Computed values

crystal	symmetry	system	method	volume [Å³/atom]	experimental value
C₄H₁₀N₂O₂	Pnma, No. 62	biaxially strained by +0.8% in the (100) plane	rVV10	9.5	unstrained C4H10N2O2 (Pnma): volume = 10.03 Å³/atom (293 K, diffraction)
Y₄IrNi₃	I4/mmm, No. 139	-	HSE06	19.4	-
C8H26Al2N4	P-1	at 4.5 GPa	rVV10	6.8	-
Hf₂ScN	P6₃/mmc, No. 194	-	r2SCAN	17.7	-
V₃W₅	Im3̄m, No. 229	under uniaxial strain of +2.4% in the [111] direction	PBEsol	14.8	-
Ge₅Si₈C	R3m, No. 160	biaxially strained by -3% in the (0001) plane	MACE-MPA-0 (machine-learned potential)	19.2	-
Ba3V2O8	R-3m	-1% uniaxial strain along [1-100]	PET-MAD-S 1.6 (machine-learned potential)	15.8	unstrained Ba3V2O8 (R-3m): volume = 15.88 Å³/atom (diffraction)
BaTlO₃	Pm3̄m, No. 221	-	PBEsol	15.6	-
PbHg₂Te₃	P3̄m1, No. 164	at 2 GPa	PBEsol+D3(BJ)	26.9	-
B19 TiPd	Pmma	-3.6% uniaxial strain along [100]	PBEsol	14.9	unstrained TiPd (Pm-3m): volume = 16.08 Å³/atom (diffraction)
chromium dinitride (CrN₂)	P6̄m2, No. 187	-	r2SCAN	7.9	-
Nb2Mo3Se10	Cm	-1.2% biaxial strain in the (001) plane	rVV10	21.4	-